At the revTPSS level, fcc Co shows a mean density of states in a window of roughly ±0.2 eV centred on EF of 1.081 states/eV per atom, an average Fermi velocity of 4.011 10⁵ m/s, a spin polarization ratio near the Fermi energy of -72.65 % and a largest local spin magnetic moment μ_spin of 1.653 μ_B. In the lab, Co (cubic close-packed (fcc), nanocrystalline, Fm-3m) shows an ordered moment of 1.8 μB (film, 21.6 nm, for Co, 300 K, SQUID magnetometry).
At the r2SCAN+rVV10 level, TiMo [No. 25] shows a mean density of states in a window of roughly ±0.2 eV centred on EF of 1.036 states/eV per atom.